Simulation summary

With PBE, we obtain for indium on the zinc site in NiZnSe2 (space group #166) (-1.6% (0001) biaxial strain ({111} of the parent cubic lattice), 1 out of 7 replaced) a density of states within about 0.4 eV of the Fermi level of 0.595 states/eV per atom. With PBE, we obtain for Mn2FeGe (space group #40) a volume of 12 Å³/atom. With LDA, we obtain for the (111) face of fluorite-type CoSi2 (space group #225) (9.2 Å thick) a work function of 5.3 eV. When CoSi2 (Fm-3m) is measured, the work function is 4.4 eV. With PBE, we obtain for the (111) surface of diamond-cubic Ge (space group Fd-3m) (9.9 Å film, hydrogen-capped) (remark: doubtful: it includes the strain energy of another functional's geometry) a surface energy relative to the bulk and H2 molecules of 0.203 J/m². Calculations on LiO4I (space group #88) with PBE+D3(BJ) yield a mean electron mass of 0.47 m_e. Calculations on the (100) face of orthorhombic NiGe (10.6 Å thick) with MACE-MPA-0 (machine-learned potential) yield a surface energy of 1.6 J/m2. With r2SCAN, we obtain for titanium on the niobium site (site 2 of 3) in TaNbC2 (space group #1) (1/6 substitution) a substitution energy of -0.9 eV. Calculations on GaAl2As2Sb (space group #156) with PBEsol (remark: doubtful) yield a shear modulus (Hill average) of 31.24 GPa, a Young's modulus (Hill average) of 80.36 GPa, an elastic constant C11 of 105.3 GPa, an elastic constant C12 of 47.09 GPa, an elastic constant C13 of 33.20 GPa and an elastic constant C33 of 126.1 GPa. Calculations on the (100) face of Ag2CoSn (space group #129) (6.1 Å thick) with PBEsol yield a density of states within about 0.2 eV of the Fermi level of 0.898 states/eV per atom. With LDA, we obtain for a neutral selenium-site vacancy (site 6 of 6) in Cd3HgZnSe5 (space group #8) (40-atom simulation cell, with respect to the elemental phases) (remark: doubtful: it includes the strain energy of another functional's geometry) a defect formation energy of 2.2 eV. With MACE-MPA-0 (machine-learned potential), we obtain for Pd6SiGe2 (space group #143) a shear modulus (Hill average) of 41.82 GPa, a Young's modulus (Hill average) of 114.6 GPa, a highest zone-centre vibration of the computed cell of 300.9 cm⁻¹, an energy of mixing from Pd2Si and Pd2Ge in the P31m structure of 5.317 meV/atom, a Poisson's ratio (Hill average) of 0.370 and a longitudinal speed of sound in a polycrystal of 4.539 km/s. With PBEsol+D3(BJ), we obtain for the (100) surface of BaBiO2Cl (space group Cmcm) (8.7 Å film) an ionization energy of 4.6 eV. Calculations on a neutral Se vacancy in Cd2SSe (space group P4/mmm) (32-atom cell, from the pure elements) with PBE+D3 (remark: doubtful: it includes the strain energy of another functional's geometry) yield a defect formation energy of 2.0 eV. With PBE, we obtain for Sc3In2N5 (space group C2/m) an energy of formation of -1.0 eV/atom. With LDA, we obtain for a neutral platinum antisite on the titanium site (site 1 of 2) in Ti2Pt2SiGe (space group #115) (24-atom simulation cell, with respect to the elemental phases) a defect formation energy of 4.0 eV. With LDA, we obtain for the (110) face of GeNiSi (space group #216) (3.9 Å thick) a work function of 4.8 eV. Calculations on a freestanding sheet of In3GaTe4 (space group #6) (2-layer slab) with HSE06@PBE (remark: doubtful) yield an electron affinity of 3.9 eV. Calculations on the (11-20) face of wurtzite AlP (15.5 Å thick) with PBE0@PBE yield a theoretical band gap of 3.3 eV. In experiments on bulk AlP (phase not stated), the band gap is 2.45 eV (approximate). With PBEsol, we obtain for sulvanite Cu3NbS4 (space group #215) a lattice constant a of 5.424 Å. Experimentally, it has a = 5.501 Å (powder XRD). Calculations on the (110) face of zinc-blende SnC (d_slab = 7.1 Å, hydrogen termination) with PBEsol yield an electron affinity of 2.5 eV. With MS2, we obtain for Ge2SnSiO8 (space group #2) (remark: doubtful: it includes the strain energy of another functional's geometry) an energy of formation of -2.0 eV/atom. With HSE06, we obtain for a freestanding sheet of Ge4H an ionization energy of 4.7 eV. With SCAN, we obtain for vanadium on the titanium site in cubic SrTiO3 (25% V doping) a theoretical widest gap near the Fermi level of 1.584 eV and a theoretical gap between filled and empty levels of 0.000 eV. In the lab, undoped SrTiO3 (perovskite, Pm-3m) shows a band gap of 3.3 eV. With HSE06@PBE, we obtain for the (11-20) surface of MgCdSe2 (space group R3m) (10.8 Å film) a theoretical band gap of 2.7 eV. Calculations on Si substituting for In (site 1 of 2) in In2Ga3AlN6 (space group P1) (1 in 4) with PBEsol yield a lattice constant a of 3.241 Å, a lattice constant b of 5.284 Å, a lattice constant c of 8.579 Å, a mean distance from the doped site to its 4 nearest neighbours of 1.777 Å and a change in volume per atom of -3.355 %. With HSE06@PBE, we obtain for the (100) face of SiO2 (space group #33) (10.2 Å thick) a theoretical smallest direct gap of 4.205 eV. As measured, bulk SiO2 (P42/mnm) has an optical gap of 8.75 eV (single crystal, 290 K, optical absorption threshold). With SevenNet-l3i5+D3(BJ) (machine-learned potential), we obtain for a sheet of Bi4Sb4Se7STe4 (remark: doubtful: the cell and its end members may not have kept one structure) an energy of mixing from BiSbSe2Te and BiSbS2Te as such sheets of 1.116 meV/atom. Calculations on a neutral In vacancy (site 3 of 3) in In3Ga3PAs5 (space group P3m1) (36-atom cell, from the pure elements) with PET-OMat-S+D3(BJ) (machine-learned potential) yield a defect formation energy of 2.5 eV. Calculations on a sheet of SnBiSbTe4 (space group R3m) (1 layer) with MS2 yield a theoretical smallest direct gap of 0.846 eV. With PW91, we obtain for the (001) surface of B33 ZrNi (space group Cmcm) (10.2 Å film) a theoretical band gap of 0.0 eV. As measured, bulk ZrNi (CrB type, Cmcm) has a band gap of 0 eV (a metal, no gap). With MACE-MPA-0 (machine-learned potential), we obtain for a neutral lead-site vacancy in PbSnO2 (space group #119) (32-atom simulation cell, with respect to the elemental phases) (remark: doubtful: it includes the strain energy of another functional's geometry) a defect formation energy of 1.8 eV. With LDA (VWN), we obtain for a freestanding sheet of CdCl2-type CoCl2 (1L nanosheet) a net moment of 1.0 μB/atom.